compound & space group & case & functional & remark & highest Γ-point phonon frequency [1/cm] & expt. \\
\hline
Fe$_{4}$IrPdSi$_{2}$ & P$\bar{4}$m2, #115 & - & PET-OMat-S (machine-learned potential) & without LO-TO splitting & 310 & - \\
MgCd3Se3Te & P3m1 & - & r²SCAN & without LO-TO splitting & 286 & - \\
Sr$_{2}$PdAl & R3m, #160 & - & N12 & without LO-TO splitting & 291 & - \\
CrCo7 & P-6m2 & - & LDA & doubtful; without LO-TO splitting & 327 & - \\
FeNi$_{3}$Pt$_{4}$ & I4/mmm, #139 & - & SevenNet-l3i5 (machine-learned potential) & without LO-TO splitting & 259 & - \\
Mg2GeO4 & I-42d & - & r²SCAN & without LO-TO splitting & 799 & Mg2GeO4 (Fd-3m): highest zone-centre phonon = 777 cm⁻¹ (powder, Raman) \\
Ir$_{5}$Au & P4/mmm, #123 & - & PET-OMAD-S (machine-learned potential) & without LO-TO splitting & 203 & - \\
Mn$_{2}$FeSn$_{3}$ & Cmmm, #65 & - & PET-OMat-S (machine-learned potential) & without LO-TO splitting & 251 & - \\
FeSnNi6 & P4/mmm & - & MACE-MPA-0 (machine-learned potential) & without LO-TO splitting & 259 & - \\
Pd$_{4}$NiAuSn$_{2}$ & Pmmm, #47 & - & SevenNet-0 (machine-learned potential) & without LO-TO splitting & 163 & - \\
Co$_{3}$Cu$_{8}$ & C2/m, #12 & - & EAM (force field) & without LO-TO splitting & 286 & - \\
Mn$_{2}$B$_{3}$ & Cmcm, #63 & spins ferromagnetic & GGA-PBEsol & without LO-TO splitting & 944 & - \\
SrW$_{2}$O$_{6}$ & P$\bar{3}$1m, #162 & - & GGA-PBEsol & without LO-TO splitting & 626 & - \\
TiCu2Al & P4/mmm & - & HSE & without LO-TO splitting & 275 & - \\
MgSbAlTe$_{4}$ & I$\bar{4}$, #82 & - & GGA-PBEsol & without LO-TO splitting & 307 & - \\
C8H10ClN3O & P-1 & at 1 GPa & PET-OMAD-S+D3(BJ) (machine-learned potential) & doubtful: it relaxed to a cell whose proportions differ from the given one's by over 8%; without LO-TO splitting & 3364 & - \\
FeCo$_{4}$Ni$_{3}$ & Pmm2, #25 & - & SevenNet-0 (machine-learned potential) & without LO-TO splitting & 274 & - \\
CdHg$_{4}$Se$_{5}$ & I$\bar{4}$, #82 & - & Stillinger-Weber (force field) & without LO-TO splitting & 232 & - \\
CdS & P63mc & started as P63mc & GGA-PBEsol & without LO-TO splitting & 297 & CdS (F-43m): highest zone-centre phonon = 246 cm⁻¹ (film, 4.1 nm, 100 K, in situ resonant Raman) \\
Ni4InSn2Sb & I4/mmm & - & LDA & without LO-TO splitting & 213 & - \\
Cu$_{2}$NiSn & P4/nmm, #129 & - & r²SCAN & without LO-TO splitting & 229 & - \\
Ca2Zn2S3Se & P3m1 & - & GGA-PBEsol & without LO-TO splitting & 359 & - \\
Ba$_{2}$NbMoO$_{6}$ & Fm$\bar{3}$m, #225 & - & MACE-MPA-0 (machine-learned potential) & not the ground state; without LO-TO splitting & 779 & - \\
Zr2BP & Cmcm & - & PET-OMat-S (machine-learned potential) & without LO-TO splitting & 432 & - \\